DFT results

## Ti4Si3Ge in Cm, no. 8
r2SCAN+SOC results
remark: doubtful: it includes the strain energy of another functional's geometry
ΔEf: -0.75 eV atom⁻¹

## Ga3InNAs3 in Pm, no. 6, +3% equibiaxial strain in (010)
DFT (r2SCAN) results
remark: without LO-TO splitting
highest-frequency Γ mode without LO–TO splitting: 509 1/cm

## PtPdGe2 in Pmn2_1, no. 31
hybrid DFT (HSE06) results
bulk modulus B0: 151 GPa

## HfNbSi2O7 in C2, on the lattice of HfVSi2O7
DFT (r2SCAN) results
average nearest-neighbor distance: 1.687 Å
average of the 6 shortest interatomic distances from the Nb site: 2.158 Å

## C38-type AlMnGe, -2% equibiaxial strain in (110)
DFT (LDA) results
volume per atom: 13.6 Å³ per atom
measured: unstrained AlMnGe (P4/nmm): volume 15.15 Å³/atom (diffraction)

## Cd3MgSe3S in R3m, no. 160
DFT (PBEsol) results
longitudinal wave speed cL in a polycrystal: 3.878 km s⁻¹
transverse sound velocity vt of the polycrystalline aggregate: 1.788 km s⁻¹
ΘD (elastic): 200.6 K

## SnNb2Ti in Ama2, no. 40
vdW-DF3-opt1 results
near-Fermi-level density of states (DOS, window half-width ≈ 0.2 eV): 1.549 states/eV per atom

## GaInAuCa in C2/m, no. 12
DFT (PBEsol) results
lowest q = 0 optical phonon frequency ν_opt (minus sign if imaginary): 64.00 1/cm

## AgCuMgCa3 in I4/mmm, no. 139
DFT (LDA) results
remark: doubtful: it includes the strain energy of another functional's geometry
mixing enthalpy with respect to P4/mmm Ca3MgAg2 and P4/mmm Ca3MgCu2: 7.240 meV atom⁻¹

## Mo2CrS2Se4 in P3m1, -3% biaxial strain in the (0001) plane, other dimensions held
rVV10 results
remark: not the ground state; doubtful
strain energy per atom: 24.77 meV atom⁻¹
average of the two in-plane principal stresses (tension taken as positive): -6.995 GPa

## Ta3Ru4Cu in Pmmm
DFT (r2SCAN) results
lattice parameter along the a axis: 3.229 Å
b-axis lattice constant: 4.309 Å
lattice parameter c: 8.632 Å
volumetric mass density: 13.97 g/cm³
average nearest-neighbor distance: 2.624 Å
shortest Cu–neighbor distance in the first coordination shell: 2.692 Å

## Hf2Nb2CN3 in Pmm2
DFT (PBEsol) results
bulk modulus B0: 297 GPa